DFT results

PBEsol run on Ba2CuO3 in Immm, no. 71, (010) surface, 6.2 Å film finished: average distance from each atom to its closest neighbor = 2.151 angstrom, film thickness t from the outermost nuclear positions = 3.968 angstrom, minimum atomic pair distance r_min = 1.874 angstrom
PET-OMAD-S+D3(BJ) (machine-learned potential) run on SrCaAsBr in P4/mmm finished: G_H = 25.69 GPa, Hill Young's modulus E_H = 63.23 GPa, C11 = 66.11 GPa, C12 = 40.82 GPa, C13 = 4.08 GPa, C33 = 123.0 GPa
PBE run on Zn2PBr in P3m1, no. 156, As_P defect, 1 in 9 finished: substitutional energy = 0.20 eV
r2SCAN run on MgZn2O3, thin (010)-oriented layer, about 15 Å thick ({110} on the underlying cubic axes) finished: CBM depth below vacuum = 4.32 eV
PBEsol run on AgCl in P63mc, (10-10) surface, 3.6 Å film finished: specific surface energy = 0.12 J/m²
PBE run on AuCuSb2 in P-3m1, no. 164, (10-10) surface, 11.3 Å film finished: specific surface energy = 0.33 J/m²
HSE06@PBE run on InGa3AlAs5 in Cm, (010) surface, 6.2 Å film finished: CBM depth below vacuum = 4.48 eV
PBEsol run on HfZrTiCN2 in Amm2, no. 38 (remark: doubtful: it includes the strain energy of another functional's geometry) finished: formation energy referenced to the I4mm phases of HfZr2CN2 and HfTi2CN2 = 34.68 meV/atom
WC run on SiC2N4 in Pn-3m finished: ΔH_f = -0.23 eV/atom
EAM (force field) run on AgCu4Al5 in Cm (remark: doubtful: it relaxed to a cell whose proportions differ from the given one's by over 8%) finished: volume per atom = 15.8 A^3/atom
revTPSS run on CsRbSnI6 in F-43m, no. 216 finished: ΔH_f = -1.07 eV/atom
SCAN run on Cd2SeTe in P3m1, (11-20) surface, 4.4 Å film (remark: doubtful: it includes the strain energy of another functional's geometry) finished: specific surface energy = 0.24 J/m²
r2SCAN+D3(BJ) run on zinc selenide, (110) surface, 15.9 Å film finished: CBM depth below vacuum = 3.73 eV; vs experimental value: electron affinity 4.12 eV ((110) face, photoemission ionisation energy minus band gap)
PBEsol run on Li3Au in Fm-3m, no. 225, (110) surface, 8.8 Å film finished: DOS near E_F (about ±0.2 eV) = 0.390 states/eV per atom
PBEsol run on Ti2ZrCN2 in P3m1, B substituting for N (next to 6 Ti), 25% B finished: DOS near E_F (about ±0.4 eV) = 0.321 states/eV per atom
PBE run on Zr2CSn MAX phase in P63/mmc, (11-20) surface, 5.0 Å film finished: electron work function = 3.28 eV